calcium thioaluminate (I422, no. 97), +0.8% strain applied along the [100] axis
functional: HSEsol
computed band gap: 4.5 eV
experiment: CaAl2S4 (Fddd): optical gap 4.83 eV (at 13 K, by optical absorption, on a single crystal)